Computed values

C9H7Sb3 (P-1, No. 2) by rVV10 => formation energy 0.34 eV per atom
Ge6S3Se2Te (Cm, No. 8) by DFT-PBEsol => lattice constant a 12.82 Å, lattice constant b 3.889 Å, lattice constant c 11.21 Å, density 5.271 g/cm³, mean distance to the nearest neighbour 2.568 Å, β of the conventional cell 112.8 °
AuInSn (P4mm, No. 99), at 4 GPa by DFT (r2SCAN) (remark: doubtful: the k-mesh, or the interpolation on it, may be too coarse) => density of states within about 0.2 eV of the Fermi level 0.448 states/eV per atom
CaAuSb (P63mc), +0.8% biaxial strain in the (10-10) plane by hybrid DFT (HSE06) => calculated band gap 0.00 eV
tetragonal calcium titanate, -0.75% uniaxial strain along [001] by SCAN (remark: doubtful) => electron effective mass 0.86 electron masses
MnCoNi2Al4 (P4/mmm, No. 123) by MACE-MPA-0 (machine-learned potential) => bulk modulus 150 GPa
Ca2AgCuS2F2 (P-4m2, No. 115) by optB88-vdW (remark: doubtful) => hole mass (harmonic mean over directions) 0.964 m_e
sulfur (C2/m, No. 12), at 8 GPa by rev-vdW-DF2 => volume 18.0 Å³ per atom; vs experimental value: S (Fddd) at ambient pressure: volume = 25.78 Å³/atom (diffraction)
NbRh5 (Cmmm, No. 65) by DFT (r2SCAN) => volume 14.3 Å³ per atom
Cr3Si-type Nb3Sb, -2% uniaxial strain along [001] by DFT (r2SCAN) => density of states within about 0.2 eV of the Fermi level 0.503 states/eV per atom, energy relative to the unstrained cell 7.368 meV/atom, uniaxial stress, positive in tension -6.290 GPa
TaGe (Cmmm, No. 65) by DFT (LDA) => density of states within about 0.4 eV of the Fermi level 0.797 states/eV per atom
Sc3WN4 (P2/c, No. 13) by DFT (r2SCAN) => volume 10.9 Å³ per atom
HfZr3Co4Pt4In4 (P-43m, No. 215), spins tetrahedral by hybrid DFT (HSE06) => calculated band gap 0.00 eV
Sn3HgZn3S7 (R3m, No. 160) by PET-OMat-S (machine-learned potential) (remark: without LO-TO splitting) => highest zone-center phonon 298 cm⁻¹
NbCu3 (Fm-3m) by PET-MAD-S 1.6 (machine-learned potential) (remark: without LO-TO splitting) => highest zone-center phonon 239 cm⁻¹
Ca2Pt2Zn (Immm, No. 71) by DFT-PBEsol => formation energy -0.84 eV per atom